DFT results

Formula  Symmetry  System  experiment  Theory  Result
Pt3SSe5  P3m1  +1% biaxial strain in the (0001) plane  -  PBE+D3(BJ)  a-axis length 3.779 Å; length of lattice vector c 14.11 Å; ρ<sub>calc</sub> 9.633 g/cc; mean nearest-neighbour (NN) spacing 2.511 Å; minimum first-shell distance around Pt 2.460 Å; longest Pt–neighbour distance in the first coordination sphere 2.528 Å
Ba<sub>2</sub>LaTaO<sub>6</sub>  R-3  -  -  DFT (PBEsol)  a-axis length 6.137 Å; length of lattice vector c 14.70 Å; ρ<sub>calc</sub> 7.175 g/cc; mean nearest-neighbour (NN) spacing 2.179 Å
Rb<sub>5</sub>Sr<sub>2</sub>Bi<sub>3</sub>  I4/mmm  -  -  r2SCAN meta-GGA  a-axis length 5.925 Å; length of lattice vector c 27.15 Å; ρ<sub>calc</sub> 4.284 g/cc; mean nearest-neighbour (NN) spacing 3.700 Å
K<sub>3</sub>B<sub>2</sub>Ta<sub>2</sub>NbO<sub>12</sub>  Amm2  -  -  r2SCAN meta-GGA  a-axis length 3.906 Å; lattice parameter b 15.28 Å; length of lattice vector c 8.818 Å; ρ<sub>calc</sub> 4.959 g/cc; mean nearest-neighbour (NN) spacing 1.841 Å
CaSrTi<sub>2</sub>O<sub>6</sub>  P4mm  +1.5% biaxial strain in the (001) plane  -  DFT (PBE)  a-axis length 3.951 Å; length of lattice vector c 7.871 Å; ρ<sub>calc</sub> 4.317 g/cc; mean nearest-neighbour (NN) spacing 2.056 Å; minimum first-shell distance around Sr 2.679 Å; longest Sr–neighbour distance in the first coordination sphere 2.963 Å
Sn<sub>2</sub>S<sub>3</sub>Se  P3m1  -0.5% biaxial strain in the (0001) plane  -  PBE+D3(BJ)  a-axis length 3.690 Å; length of lattice vector c 11.80 Å; ρ<sub>calc</sub> 4.921 g/cc; mean nearest-neighbour (NN) spacing 2.607 Å; minimum first-shell distance around Sn 2.587 Å; longest Sn–neighbour distance in the first coordination sphere 2.684 Å
β-FeB<sub>4</sub>O<sub>7</sub>  -  -  a = 10.883 Å (single crystal, single-crystal diffraction, on the paper's own axes)  PBE+U  a-axis length 10.93 Å; lattice parameter b 6.653 Å; length of lattice vector c 5.233 Å
RhCo  P-3m1  -1% uniaxial strain along [11-20]  -  DFT (PBE)  a-axis length 2.653 Å; length of lattice vector c 8.407 Å; ρ<sub>calc</sub> 10.56 g/cc; mean nearest-neighbour (NN) spacing 2.522 Å; minimum first-shell distance around Rh 2.587 Å; longest Rh–neighbour distance in the first coordination sphere 2.765 Å
cuprous oxide (Cu<sub>2</sub>O)  Pn-3m  -  a = 4.27 Å (cubic, 300 K), density 6.1 g/cm³  DFT (PBEsol)  a-axis length 4.224 Å; ρ<sub>calc</sub> 6.304 g/cc; mean nearest-neighbour (NN) spacing 1.829 Å; minimum first-shell distance around Cu 1.829 Å; longest Cu–neighbour distance in the first coordination sphere 1.829 Å
TaNbC  P-3m1  +0.75% biaxial strain in the (11-20) plane  -  DFT (PBE)  a-axis length 3.145 Å; length of lattice vector c 10.02 Å; ρ<sub>calc</sub> 11.13 g/cc; mean nearest-neighbour (NN) spacing 2.196 Å; minimum first-shell distance around C 2.192 Å; longest C–neighbour distance in the first coordination sphere 2.217 Å
Hf<sub>4</sub>S<sub>5</sub>Te<sub>3</sub>  Pm  -1.5% uniaxial strain along [010]  -  PBE+D3(BJ)  a-axis length 6.404 Å; lattice parameter b 3.647 Å; length of lattice vector c 12.54 Å; ρ<sub>calc</sub> 7.129 g/cc; mean nearest-neighbour (NN) spacing 2.608 Å; minimum first-shell distance around Hf 2.499 Å
Sb<sub>2</sub>TeSe  P3m1  +2% biaxial strain in the (0001) plane  -  PBE+D3(BJ)  a-axis length 4.276 Å; length of lattice vector c 22.21 Å; ρ<sub>calc</sub> 6.375 g/cc; mean nearest-neighbour (NN) spacing 2.954 Å; minimum first-shell distance around Sb 2.858 Å; longest Sb–neighbour distance in the first coordination sphere 3.300 Å
stannite Cu<sub>2</sub>CdGeTe<sub>4</sub>  -  at 4 GPa  Cu2CdGeTe4 (stannite, I-42m) at ambient pressure: density 6.12 g/cm³ (300 K, X-ray); Cu2CdGeTe4 (tetragonal, I-42m) at ambient pressure: a = 6.114 Å (XRD)  DFT (PBEsol)  a-axis length 6.023 Å; length of lattice vector c 11.65 Å; ρ<sub>calc</sub> 6.465 g/cc; mean nearest-neighbour (NN) spacing 2.540 Å; average of the 4 shortest interatomic distances from the Cd site 2.757 Å
TiRuPtAl  P4mm  -  -  DFT (PBEsol)  a-axis length 3.128 Å; length of lattice vector c 5.823 Å; ρ<sub>calc</sub> 10.81 g/cc; mean nearest-neighbour (NN) spacing 2.625 Å
Cs<sub>2</sub>Pb<sub>2</sub>Cl<sub>3</sub>Br<sub>3</sub>  P-4m2  +2% biaxial strain in the (001) plane  -  DFT (PBE)  a-axis length 5.995 Å; length of lattice vector c 11.66 Å; ρ<sub>calc</sub> 4.065 g/cc; mean nearest-neighbour (NN) spacing 3.179 Å; minimum first-shell distance around Cl 2.826 Å; longest Cl–neighbour distance in the first coordination sphere 2.998 Å
chromium tetraboride (CrB<sub>4</sub>)  Immm  -  a = 2.872, b = 4.748, c = 5.486 Å (293 K, diffraction, on the paper's own axes); CrB4 (Pnnm): density 4.25 g/cm³ (theoretical density)  DFT (PBEsol)  a-axis length 2.829 Å; lattice parameter b 4.709 Å; length of lattice vector c 5.463 Å; ρ<sub>calc</sub> 4.346 g/cc; mean nearest-neighbour (NN) spacing 1.795 Å
Mg3Cd2Zn3O8  P3m1  -1.5% uniaxial strain along [1-100]  -  DFT (PBE)  a-axis length 3.323 Å; length of lattice vector c 21.94 Å; ρ<sub>calc</sub> 4.868 g/cc; mean nearest-neighbour (NN) spacing 2.011 Å; minimum first-shell distance around O 1.977 Å; longest O–neighbour distance in the first coordination sphere 2.232 Å
Ba<sub>2</sub>CoSe<sub>2</sub>O<sub>6</sub>Cl<sub>2</sub>  Pnnm  -0.5% uniaxial strain along [010]  Ba2CoSe2O6Cl2 (Pnnm): a = 6.763, b = 12.645, c = 5.387 Å (293 K, diffraction, on the paper's own axes)  DFT (PBEsol)  a-axis length 6.783 Å; lattice parameter b 12.44 Å; length of lattice vector c 5.348 Å; ρ<sub>calc</sub> 4.846 g/cc; mean nearest-neighbour (NN) spacing 2.015 Å; minimum first-shell distance around Co 2.035 Å
HfNbCr2Mo4  P4/mmm  -  -  r2SCAN meta-GGA  a-axis length 4.423 Å; length of lattice vector c 6.264 Å; ρ<sub>calc</sub> 10.29 g/cc; mean nearest-neighbour (NN) spacing 2.702 Å; minimum first-shell distance around Nb 2.693 Å; longest Nb–neighbour distance in the first coordination sphere 2.693 Å
4H-silicon carbide  -  started as P63mc (form 1)  a = 3.08 Å (4H, may contain about 1 at% Al, X-ray diffraction), density 3.21 g/cm³ (4-layer polytype, ceramic, sintered, mixed 4H/6H, powder with 0.6 wt% O)  DFT (PBEsol)  a-axis length 3.078 Å; length of lattice vector c 10.08 Å; ρ<sub>calc</sub> 3.221 g/cc; mean nearest-neighbour (NN) spacing 1.885 Å; shortest distance between silicon and a neighbouring atom 1.883 Å
Mg5ZnO6  C2/m  -  -  DFT (PBE)  a-axis length 9.994 Å; lattice parameter b 3.016 Å; length of lattice vector c 8.522 Å; ρ<sub>calc</sub> 4.043 g/cc; mean nearest-neighbour (NN) spacing 2.119 Å; β (conventional cell) 115.2 °
HfZrN  Cmmm  -2% uniaxial strain along [010]  -  r2SCAN meta-GGA  a-axis length 7.563 Å; lattice parameter b 7.514 Å; length of lattice vector c 3.290 Å; ρ<sub>calc</sub> 10.08 g/cc; mean nearest-neighbour (NN) spacing 2.228 Å; minimum first-shell distance around N 2.224 Å
Mo3VS8  Pmm2  -  -  PBE+D3(BJ)  a-axis length 3.148 Å; lattice parameter b 11.86 Å; length of lattice vector c 5.458 Å; ρ<sub>calc</sub> 4.850 g/cc; mean nearest-neighbour (NN) spacing 2.374 Å; minimum first-shell distance around V 2.338 Å
In<sub>2</sub>NAs  R3m  +2% uniaxial strain along [0001]  -  r2SCAN meta-GGA  a-axis length 3.877 Å; length of lattice vector c 39.97 Å; ρ<sub>calc</sub> 6.101 g/cc; mean nearest-neighbour (NN) spacing 2.335 Å; minimum first-shell distance around In 2.169 Å; longest In–neighbour distance in the first coordination sphere 2.621 Å
wurtzite cadmium oxide  -  +2% biaxial strain in the (0001) plane  unstrained CdO (rock-salt, Fm-3m): density 8.15 g/cm³  DFT (PBEsol)  a-axis length 3.710 Å; length of lattice vector c 5.433 Å; ρ<sub>calc</sub> 6.583 g/cc; mean nearest-neighbour (NN) spacing 2.194 Å; minimum first-shell distance around Cd 2.194 Å; longest Cd–neighbour distance in the first coordination sphere 2.243 Å
sodium magnesium fluoride (NaMgF<sub>3</sub>)  Pnma  +1.5% biaxial strain in the (001) plane  NaMgF3 (Pnma): a = 5.481, b = 7.635, c = 5.331 Å (75 K, diffraction, on the paper's own axes); unstrained NaMgF3 (neighborite, Pnma): density 3.058 g/cm³ (X-ray density)  r2SCAN meta-GGA  a-axis length 5.561 Å; lattice parameter b 7.735 Å; length of lattice vector c 5.262 Å; ρ<sub>calc</sub> 3.060 g/cc; mean nearest-neighbour (NN) spacing 2.046 Å; minimum first-shell distance around Mg 1.983 Å
LaWN3  R3c  -  LaWN3 (R3c): a = 5.67, c = 13.79 Å (film, synchrotron X-ray diffraction)  DFT (PBEsol)  a-axis length 5.651 Å; length of lattice vector c 13.72 Å; ρ<sub>calc</sub> 9.574 g/cc; mean nearest-neighbour (NN) spacing 2.031 Å
In<sub>4</sub>GaP<sub>3</sub>As<sub>2</sub>  R3m  +2.4% biaxial strain in the (0001) plane  -  DFT (PBEsol)  a-axis length 4.255 Å; length of lattice vector c 50.33 Å; ρ<sub>calc</sub> 4.873 g/cc; mean nearest-neighbour (NN) spacing 2.539 Å; minimum first-shell distance around As 2.453 Å; longest As–neighbour distance in the first coordination sphere 2.631 Å
CsK<sub>3</sub>Hg<sub>4</sub>Sb<sub>4</sub>  P2/m  -  -  DFT (PBE)  a-axis length 8.512 Å; lattice parameter b 4.913 Å; length of lattice vector c 10.91 Å; ρ<sub>calc</sub> 5.605 g/cc; mean nearest-neighbour (NN) spacing 3.177 Å; β (conventional cell) 90.22 °
HfW2CN2  P3m1  at 6 GPa  -  r2SCAN meta-GGA  a-axis length 3.048 Å; length of lattice vector c 7.906 Å; ρ<sub>calc</sub> 15.30 g/cc; mean nearest-neighbour (NN) spacing 2.160 Å; minimum first-shell distance around Hf 2.203 Å; longest Hf–neighbour distance in the first coordination sphere 2.225 Å
stannite-type CZTSe  -  -2.4% biaxial strain in the (110) plane  unstrained Cu2ZnSnSe4 (stannite, I-42m): a = 5.681, c = 11.34 Å (300 K), density 5.67 g/cm³ (298 K)  DFT (PBEsol)  a-axis length 5.662 Å; length of lattice vector c 11.06 Å; ρ<sub>calc</sub> 5.881 g/cc; mean nearest-neighbour (NN) spacing 2.399 Å; minimum first-shell distance around Se 2.365 Å; longest Se–neighbour distance in the first coordination sphere 2.583 Å
Zr<sub>2</sub>CN  C2/m  +1.2% biaxial strain in the (001) plane  -  DFT (PBE)  a-axis length 11.05 Å; lattice parameter b 3.333 Å; length of lattice vector c 5.667 Å; ρ<sub>calc</sub> 6.740 g/cc; mean nearest-neighbour (NN) spacing 2.321 Å; minimum first-shell distance around Zr 2.321 Å